Si3CGe2 in I-4m2 was studied in r²SCAN, where its cell volume per atom equals 17.1 Å^3/atom. CsHS (cesium bisulfide) in P21/m was studied in r²SCAN, where its static relative permittivity equals 6.5. Mn3Fe2NiAl6 in Cmmm was studied in MACE-MPA-0 (machine-learned potential), where its cell volume per atom equals 12.5 Å^3/atom. KRb3Cl4F4 in Amm2 (+5.4% shear strain between [001] and [100]) was studied in vdW-DF-C09, where its energy relative to the unstrained structure equals 1.020 meV per atom and its tangential stress equals 0.254 GPa. SnGeSiO6 in P312 was studied in r2SCAN+D3(BJ)-ATM, where its CBM effective mass equals 0.29 m0. BaAu2ZnGa in I-4m2 was studied in r²SCAN, where its ρλ product along [001] equals 34.89 10⁻¹⁶ Ω m². Within PBEsol, Cd2InGa3O8 in R-3m is found to have a cell volume per atom of 12.0 Å^3/atom. Sc2TiAuC in P4/mmm (at 4 GPa) was studied in PBEsol, where its DOS within ~0.2 eV of E_F equals 0.843 states/eV per atom. When unstrained ZnO (P63mc) is measured, the band gap is 3.2 eV (300 K). Within PBEsol+U, ZnO (zinc monoxide) (-3% biaxial strain in the (10-10) plane) is found to have a calculated minimum direct energy gap of 1.975 eV. Cu7Si in Fm-3m was studied in r2SCAN-L, where its cell volume per atom equals 11.8 Å^3/atom. Within PET-OMat-S+D3(BJ) (machine-learned potential), Li2BaTe2 in P-3m1 is found to have a Voigt–Reuss–Hill shear modulus of 17.49 GPa, a Hill Young's modulus E_H of 43.81 GPa, an elastic stiffness coefficient c11 of 49.45 GPa, an elastic stiffness coefficient c12 of 16.43 GPa, an elastic stiffness coefficient c13 of 18.77 GPa and an elastic stiffness coefficient c33 of 60.30 GPa. delafossite PtCoO2 (+2.4% biaxial strain in the (0001) plane) was studied in vdW-DF-cx (remark: doubtful: the average over energy may be far from the value at the Fermi level itself, and can even change the other way), where its DOS within ~0.2 eV of E_F equals 0.162 states/eV per atom. Within Stillinger-Weber (force field), CdHg2Zn3Te6 in Pmm2 is found to have a Voigt–Reuss–Hill shear modulus of 17.88 GPa, a Hill Young's modulus E_H of 47.64 GPa, a ν_H of 0.332, a longitudinal sound velocity v_l (polycrystalline) of 3.287 km s⁻¹, an isotropic aggregate V_S of 1.647 km s⁻¹ and a Debye temperature derived from elastic moduli of 175.1 K. Within PET-OMat-S (machine-learned potential), ScGa2Al2N5 in R3m (+1% biaxial strain in the (0001) plane) is found to have a cell volume per atom of 12.1 Å^3/atom. Within v2-sregTM, K2WOCl5 in I4mm is found to have a DOS within ~0.2 eV of E_F of 0.424 states/eV per atom. Within r²SCAN, ordered AlAs0.5Sb0.5 in I-42d (+2.4% biaxial strain in the (001) plane) is found to have a cell length a of 6.076 Å, a unit-cell parameter c of 11.54 Å, a density of 3.908 g/cm^3, an average nearest-neighbor distance ⟨d_NN⟩ of 2.544 Å, a shortest bond length from Sb to its first coordination sphere of 2.684 Å and a longest Sb–X distance (X = first-shell neighbor) of 2.684 Å. Within r²SCAN, InBiTa2O8 in P-1 (-0.8% biaxial strain in the (001) plane) (remark: without LO-TO splitting) is found to have a maximum zone-center phonon frequency (no LO-TO splitting) of 871 1/cm. Within r²SCAN, RbSnAs in R3m (on the lattice of KSnAs) is found to have a calculated minimum direct energy gap of 0.767 eV. In5NP3As in Imm2 was studied in GFN1-xTB (tight binding), where its Voigt–Reuss–Hill shear modulus equals 20.96 GPa, its Hill Young's modulus E_H equals 56.73 GPa, its ν_H equals 0.353, its empirically estimated Vickers hardness equals 3.165 GPa, its longitudinal sound velocity v_l (polycrystalline) equals 4.267 km s⁻¹ and its isotropic aggregate V_S equals 2.032 km s⁻¹. Measurements on AgZr3 (P4/mmm) find a volume of 20.78 Å³/atom (diffraction). Within HISS, AgZr3 in I4/mmm is found to have a cell volume per atom of 21.6 Å^3/atom. Within MACE-MPA-0 (machine-learned potential), LaNi2BiC in Cmcm is found to have a lowest optical phonon frequency at Γ (imaginary shown as negative) of 42.25 1/cm. Within r²SCAN, MgCdZn2Se4 in Amm2 is found to have an E_form of -0.96 eV per atom. Within r2SCAN-L, Y2PTe in R-3m is found to have a DOS within ~0.2 eV of E_F of 0.386 states/eV per atom and a mean Fermi velocity ⟨v_F⟩ of 5.688 10⁵ m/s. Within r²SCAN, Ga2AlP2As in Imm2 is found to have a directional harmonic mean hole mass ⟨1/m_h*⟩⁻¹ of 0.281 m0. SrPt3Tl2 in P6/mmm was studied in PBEsol, where its E_form equals -0.36 eV per atom. Within PBEsol, Mg2SO in Cmmm is found to have an E_form of -1.95 eV per atom. Within HSE06, Mg2Pd3Zn in P4/mmm is found to have an E_form of -0.82 eV per atom. Within HSE12s, Cr4PtGaS8 in F-43m (remark: doubtful: the run may have ended in a false, metastable or unconverged electronic or spin state) is found to have a DOS within ~0.4 eV of E_F of 0.196 states/eV per atom and an electron spin polarization in an energy window around E_F of -79.27 %. When CuGaTe2 (I-42d) is measured, the band gap is 1.23 eV (chalcopyrite). chalcopyrite CuGaTe2 in I-42d was studied in LC-ωPBE+SOC, where its calculated energy band gap equals 5.24 eV. AuAgCl6 in P312 (+1.12% shear strain between [0001] and [1-100]) was studied in MACE-MPA-0 (machine-learned potential), where its energy relative to the unstrained structure equals 0.057 meV per atom and its tangential stress equals 0.067 GPa. Ti3Cu in Fm-3m (on the lattice of Ti3Ir) was studied in HSE12s (remark: doubtful: the cells may be in different spin or electronic states, so their differences needn't come from the stated change), where its DOS within ~0.2 eV of E_F equals 0.346 states/eV per atom. Within WC, ordered Rb2S0.5Se0.5 in P4/mmm (-1% biaxial strain in the (001) plane) (remark: without LO-TO splitting) is found to have a maximum zone-center phonon frequency (no LO-TO splitting) of 162 1/cm.